First-principles data

A neutral S vacancy in Al₂AgLiS₄ [I4̄2m] (40-atom supercell) was studied in MVS, where its calculated maximum gap around the Fermi energy equals 2.374 eV and its calculated E_gap (HOMO-LUMO) equals 2.374 eV. Within HSE06 hybrid DFT, Ti₂LaKO₆ [Imm2] is found to have a calculated maximum gap around the Fermi energy of 3.447 eV and a calculated E_gap (HOMO-LUMO) of 3.447 eV. Within HISS, ordered Al₂Ge₀.₅Si₀.₅O₅ [Amm2] is found to have a calculated maximum gap around the Fermi energy of 7.488 eV and a calculated E_gap (HOMO-LUMO) of 7.488 eV. A neutral Cr antisite on the Pd site in a sheet of Pd₂CrO₆ (27-atom supercell) was studied in TASK, where its calculated maximum gap around the Fermi energy equals 0.869 eV and its calculated E_gap (HOMO-LUMO) equals 0.000 eV. In experiments on undoped CuGaO2 (Pna21), the band gap is 1.47 eV (powder, diffuse reflectance absorption edge). Within HSE06 hybrid DFT, In substituting for Ga in CuGaO2 [Pna21] (25% In) is found to have a calculated maximum gap around the Fermi energy of 1.239 eV and a calculated E_gap (HOMO-LUMO) of 1.239 eV. Within DFT (PBEsol), a 2D form of CuC₄N₂H₄Cl₂ is found to have a calculated maximum gap around the Fermi energy of 0.496 eV and a calculated E_gap (HOMO-LUMO) of 0.496 eV. Within GW (G₀W₀@r2SCAN), Al₂MgSe₄ [P4̄2m] is found to have a calculated maximum gap around the Fermi energy of 3.589 eV and a calculated E_gap (HOMO-LUMO) of 3.589 eV. Within r2SCAN+SOC, substitutional Se on the Te site in VAg₃Te₄ [P4̄3m] (1 out of 16) is found to have a calculated maximum gap around the Fermi energy of 0.525 eV and a calculated E_gap (HOMO-LUMO) of 0.525 eV. The neutral N self-interstitial in Ti₂HfMg₃N₆ [C2/m] (48-atom supercell) was studied in DFT-LDA (remark: doubtful), where its calculated maximum gap around the Fermi energy equals 0.222 eV. Measurements on InAgTe2 (I-42d) find a band gap of 1.04 eV. InAgTe₂ [P4̄m2] was studied in HSE06 hybrid DFT, where its calculated maximum gap around the Fermi energy equals 0.725 eV and its calculated E_gap (HOMO-LUMO) equals 0.725 eV. Sn3Ge3Si8 [R3m] was studied in HSE06 hybrid DFT, where its calculated maximum gap around the Fermi energy equals 0.516 eV and its calculated E_gap (HOMO-LUMO) equals 0.516 eV. H2FePO5 [C2/c] was studied in B3LYP (remark: not the ground state), where its calculated maximum gap around the Fermi energy equals 3.037 eV, its calculated E_gap (HOMO-LUMO) equals 3.037 eV and its largest local spin magnetic moment μ_spin equals 4.114 μB. Ra2CaBi2 [Cc] was studied in AK13, where its calculated maximum gap around the Fermi energy equals 2.018 eV and its calculated E_gap (HOMO-LUMO) equals 2.018 eV. In experiments on GaN (wurtzite, P63mc), the band gap is 3.4 eV (optical). GaN [P42/mnm] was studied in DD-RSH-CAM, where its calculated maximum gap around the Fermi energy equals 3.724 eV and its calculated E_gap (HOMO-LUMO) equals 3.724 eV. Within DFT (PBEsol), substitutional Co on the Ni site in BiNiAsO₅ [P1̄] (1 out of 4) (remark: doubtful) is found to have a calculated maximum gap around the Fermi energy of 0.443 eV. Within DD-r2SCANH, Ga substituting for Cd in MgCd3Te4 [P-43m] (1 in 12) is found to have a calculated maximum gap around the Fermi energy of 1.304 eV and a largest local spin magnetic moment μ_spin of 0.171 μB. Substitutional Y on the La site in InLaO₃ [P6₃/mmc] (1 out of 6) was studied in AM05, where its calculated maximum gap around the Fermi energy equals 2.217 eV and its calculated E_gap (HOMO-LUMO) equals 2.217 eV. Experiment gives TiZnO3 (R-3) a band gap of 3.1 eV. Within vdW-DF, LiNbO3-type TiZnO₃ [R3c] is found to have a calculated maximum gap around the Fermi energy of 2.919 eV and a calculated E_gap (HOMO-LUMO) of 2.919 eV. ZnCa₅O₆ [C2/m] was studied in HSE06 hybrid DFT, where its calculated maximum gap around the Fermi energy equals 5.133 eV and its calculated E_gap (HOMO-LUMO) equals 5.133 eV. Within r2SCAN+rVV10, a neutral S vacancy in MoSTe [P6̄m2] (54-atom supercell) (remark: doubtful: the moment doesn't fit the electron count, so bands are partly filled on this k-mesh) is found to have a calculated maximum gap around the Fermi energy of 0.294 eV and a calculated E_gap (HOMO-LUMO) of 0.000 eV. V substituting for Ta in Ta2SnO6 [C2/c] (12.5% V) was studied in TASK, where its calculated maximum gap around the Fermi energy equals 1.624 eV and its calculated E_gap (HOMO-LUMO) equals 1.624 eV. Substitutional Sb on the Nb site in tetragonal NbKO₃ (12.5% Sb substitution) was studied in PBE0-1/3 (remark: doubtful: the cells may differ in a second way, such as a distortion that only some of them made, so their differences needn't come from the stated change), where its calculated maximum gap around the Fermi energy equals 5.247 eV and its calculated E_gap (HOMO-LUMO) equals 5.247 eV. Zn substituting for Hg in Ag2HgSiSe2Te2 [C2] (1 in 4) was studied in HSE06 hybrid DFT, where its calculated maximum gap around the Fermi energy equals 0.919 eV and its calculated E_gap (HOMO-LUMO) equals 0.919 eV. Within DD-PBE0, substitutional In on the Zn site in ZnSc₂O₄ spinel (1 out of 4) is found to have a calculated maximum gap around the Fermi energy of 3.589 eV and a calculated E_gap (HOMO-LUMO) of 0.000 eV. When undoped Ta2MgO6 (P42/mnm) is measured, the band gap is 4.28 eV (absorption edge in optical transmission). Substitutional Au on the Mg site in Ta₂MgO₆ [P4₂/mnm] (1 out of 4) was studied in DD-RSH-CAM (remark: doubtful: a hybrid seldom loses a moment, so this one has probably kept a false state from its start), where its calculated maximum gap around the Fermi energy equals 1.577 eV, its calculated E_gap (HOMO-LUMO) equals 0.000 eV, its total magnetic moment per cell equals 0.000 μB and its largest local spin magnetic moment μ_spin equals 0.000 μB. Within AM05, S substituting for O in NaPdO6I [P312] (5.56% S) is found to have a calculated maximum gap around the Fermi energy of 1.201 eV and a calculated E_gap (HOMO-LUMO) of 1.201 eV. Within HSE06 hybrid DFT, the neutral O interstitial in RhNaS₂ [R3̄m] (28-atom supercell) is found to have a calculated maximum gap around the Fermi energy of 2.201 eV and a calculated E_gap (HOMO-LUMO) of 2.201 eV. A neutral Te vacancy (site 3 of 7) in Zn₂Hg₃Cd₂Te₇ [Cm] (42-atom supercell) was studied in HSE06 hybrid DFT, where its calculated maximum gap around the Fermi energy equals 0.630 eV and its calculated E_gap (HOMO-LUMO) equals 0.630 eV. When ZrSSe (P-3m1) is measured, the band gap is 1.46 eV (single crystal, n-type, approximate). Within HSE06+D3(BJ), a neutral S antisite on the Se site in ZrSSe [P2/m] (24-atom supercell) is found to have a calculated maximum gap around the Fermi energy of 1.229 eV and a calculated E_gap (HOMO-LUMO) of 1.229 eV. Within HSE06 hybrid DFT, substitutional Sn on the Sc site (site 3 of 4) in AlSc₄YN₆ [P3m1] (8.33% Sn substitution) is found to have a calculated maximum gap around the Fermi energy of 1.208 eV and a calculated E_gap (HOMO-LUMO) of 0.000 eV. Within HSE06 hybrid DFT, a neutral Se vacancy in Tl₂SeCl₂Br₄ [I4/m] (36-atom supercell) (remark: doubtful: the cell's symmetry or starting geometry may have kept it from a lower structure) is found to have a calculated maximum gap around the Fermi energy of 1.403 eV and a calculated E_gap (HOMO-LUMO) of 1.403 eV. Within DFT (PBEsol), Sb substituting for V in TiVO4 [Pca21] (1 in 8) (remark: doubtful: the cell isn't fully relaxed) is found to have a calculated maximum gap around the Fermi energy of 1.575 eV and a calculated E_gap (HOMO-LUMO) of 0.000 eV.